wurtzite HgTe (P63mc) / DFT (PBEsol) / bulk modulus B: 42 GPa [expt.: HgTe (F-43m): bulk modulus = 42.3 GPa]
GaRh6Ti (P4/mmm, #123) / PET-OMat-S (machine-learned potential) / formation energy per atom: -0.46 eV/atom
Al2Co5 (R-3m, #166) / SevenNet-0 (machine-learned potential) / average volume per atom: 11.4 Å³ per atom
Mg2Pt4B (Cmmm), -2% biaxial strain in the (001) plane / HSE06 hybrid DFT (remark: doubtful: differences from other cells or methods may come from unequal k-meshes, smearings or other settings) / electronic DOS in a window of about ±0.2 eV centered on the Fermi energy: 0.219 states/eV per atom